## EuRu2As2 [I4/mmm]
DFT (r2SCAN) results
magnetisation: 0.86 T
spin polarisation at Fermi level: 32 %
experimental value: saturation moment per atom = 1.352 μB (polycrystal, 2 K, SQUID magnetometry in 10 kOe)